Benchmark for PrRh3B2 (P6/mmm)

Volume. Calculations give 13.43 Å³/atom with r²SCAN+rVV10, 13.82 Å³/atom with SevenNet-l3i5 (machine-learned potential), 13.71 Å³/atom with BEEF-vdW, 13.54 Å³/atom with r2SCAN meta-GGA and 12.99 Å³/atom with DFT (PBEsol). Measurements give 13.37 Å³/atom (diffraction).